{"formula": "Na₂AgMnCl₆ (sodium silver manganese chloride)", "sg": "#14", "xc": "r²SCAN+U", "mean atomic volume [A^3/atom]": 22.3}
{"formula": "Lu₂Ge₂As₂Se₃", "sg": "#164", "xc": "r²SCAN+D4", "formation energy per atom [eV per atom]": -1.11}
{"formula": "Tl₂MoO₄ (thallous molybdate)", "sg": "#5", "xc": "r2SCAN", "mean atomic volume [A^3/atom]": 19.5, "measured": "Tl2MoO4 (P-3m1): volume = 19.68 Å³/atom (350 K, diffraction)"}
{"formula": "intermetallic Gd₂ZnIn", "sg": "#225", "xc": "PBE", "formation energy per atom [eV per atom]": -0.43}